Computed values

Formula  Space group  Case  experiment  Functional  Remark  Result
ordered WS0.5Se1.5  -  nanosheet, +3% uniaxial strain in its plane, at right angles to a shortest lattice vector  -  PW91  doubtful  IP 5.21 eV
cubic Laves phase HfNi2  -  -  -  PBEsol  doubtful  bulk elastic modulus 197 GPa
Sr2ZrRuO6  I4/m  -  -  MACE-MPA-0 (machine-learned potential)  -  lowest zone-center optical phonon frequency (negative if imaginary) -44.31 1/cm
ordered GeS0.25Se0.75  Pm  -  -  rev-vdW-DF2  doubtful  harmonic mean of the directional hole effective masses 0.473 m_0
LiTi2N3  Cmcm  -  -  LDA  -  E_f -1.94 eV/atom
ordered Mg0.75Cd0.25O  Pm-3m  -1.5% biaxial strain in the (111) plane  -  PBE  -  elastic strain energy 5.057 meV per atom; direction-averaged in-plane stress σip (positive for tension) -4.856 GPa
ordered In0.5Al0.5P0.5As0.5  P3m1  -1.6% biaxial strain in the (0001) plane  -  PBE+D2  -  calculated minimum direct band gap 0.585 eV
ordered CdS0.5Se0.5  Pmc2_1  -  -  HSE06  -  calculated minimum direct band gap 1.913 eV
ordered NiGe0.25Si0.75  R3  -  -  SCAN  -  near-Fermi-level density of states (DOS, window half-width ≈ 0.2 eV) 0.312 states/eV per atom
LaScF6  P2/m  -  -  PBE  without LO-TO splitting  highest optical phonon frequency at Γ 468 1/cm
beta-Si3N4  -  -  Si3N4 (amorphous): band gap = 5.0 eV (298 K)  HSE06  -  calculated band gap Eg 5.73 eV
alpha-MnTe  P6_3/mmc  -1% biaxial strain in the (0001) plane  unstrained MnTe (NiAs type, P63/mmc): ordered moment = 5 μB (for Mn)  PBE+rVV10L  -  average Fermi velocity 3.043 10⁵ m/s; maximum local spin moment 3.919 μB
HfV3O8  Pmmm  -  -  PBEsol  -  E_f -2.60 eV/atom
B2 AlNi  Pm-3m  -  volume = 11.96 Å³/atom (diffraction)  r²SCAN+SOC  -  mean atomic volume 11.7 Å³/atom
ordered TiS0.5Se0.75Te0.75  P3m1  -  -  PBE+D3(BJ)  -  E_f -0.92 eV/atom
PbSn4Te5  I4/mmm  -  -  vdW-DF  -  E_f -0.35 eV/atom
Y2PN  P4/mmm  -  -  r2SCAN  -  calculated band gap Eg 0.00 eV
Ga2S2Te  I41md  +2.4% biaxial strain in the (001) plane  -  LDA  doubtful  electron effective mass 0.41 m_0
KScZr2O6  Pmm2  -  -  LAK  -  mean atomic volume 14.6 Å³/atom
PtZn2  Fm-3m  -  -  PBEsol  -  E_f -0.27 eV/atom
Ti3O5  C2/m  -0.5% biaxial strain in the (100) plane  unstrained Ti3O5 (C2/m): volume = 10.93 Å³/atom (diffraction)  GFN1-xTB (tight binding)  -  mean atomic volume 9.9 Å³/atom
FeCo3  Pm-3m  -  -  PET-OMat-S (machine-learned potential)  -  mean atomic volume 11.1 Å³/atom
KCO2  Pbam  +3% shear strain between [010] and [001]  -  HSE06  -  calculated band gap Eg 4.48 eV
InAl5P2As4  Pmm2  -  -  GFN1-xTB (tight binding)  -  θD from the mean sound velocity 308.5 K
AgLiO  P63/mmc  -  -  LDA  -  mean atomic volume 10.5 Å³/atom
TiMoSi4  Amm2  +2.4% biaxial strain in the (100) plane, other dimensions held  -  SevenNet-l3i5 (machine-learned potential)  -  elastic strain energy 18.66 meV per atom; direction-averaged in-plane stress σip (positive for tension) 8.323 GPa
SnSi2Ge3  Cm  Cm order with 44% unlike pairs  -  LDA  -  E_f 0.07 eV/atom
ordered Hf0.5Ti0.5O2  Cm  -  -  r2SCAN  -  mean atomic volume 13.2 Å³/atom
ordered Sn0.2Si0.8C  P3m1  -  -  SevenNet-l3i5 (machine-learned potential)  -  lowest zone-center optical phonon frequency (negative if imaginary) 96.60 1/cm
ordered Mg0.5Cd0.5S  R-3m  +1.5% biaxial strain in the (0001) plane, other dimensions held  -  PBE  -  mean distance to the closest neighbouring atom 2.690 Å; min. Cd–1NN distance 2.760 Å; distance from Cd to its farthest first-shell neighbor 2.760 Å
rutile HfO2  -  -  HfO2 (P21/c): volume = 11.53 Å³/atom (diffraction)  PBE  -  mean atomic volume 12.7 Å³/atom
SeS2  C2  at 4 GPa  -  r²SCAN+D3(BJ)  -  mean atomic volume 21.2 Å³/atom